Computed values

[anisotropic Eliashberg theory in PBEsol] Li2PtGe (F-43m): superconducting critical temperature Tc (anisotropic Migdal–Eliashberg) = 1.3 K
[DFT (r2SCAN)] NbAu2 (P6/mmm): volumetric mass density = 15.67 g/cm^3, decomposition energy (negative if stable) = -29 meV/atom, cohesive energy = 4.56 eV per atom, DOS(EF) = 0.27 per eV per atom
[DFT (PBEsol)] LiGe (P4/mmm): volumetric mass density = 4.33 g/cm^3, DOS(EF) = 0.28 per eV per atom; vs experiment: LiGe (I41/a): density 3.75 g/cm³
[DFT (r2SCAN)] YRuSi (Pnma): root mean square Fermi velocity = 2.74 10⁵ m/s
[DFT (r2SCAN)] orthorhombic-II ZrO2: mean atomic volume = 10.1 A^3/atom; vs experiment: ZrO2 (P21/c): volume 11.88 Å³/atom (diffraction)
[r²SCAN+U] perovskite NaMnF3: E_form = -2.97 eV per atom
[hybrid DFT (HSE06)] ZnTiN2 (I-42d): calculated band gap = 2.74 eV
[a learned potential, at 300 K with vibrations, on a structure that the potential relaxed and DFT didn't] GdCo4B4 (P42/n): MLIP atomic volume at 300 K with phonon contributions = 10.27 A^3/atom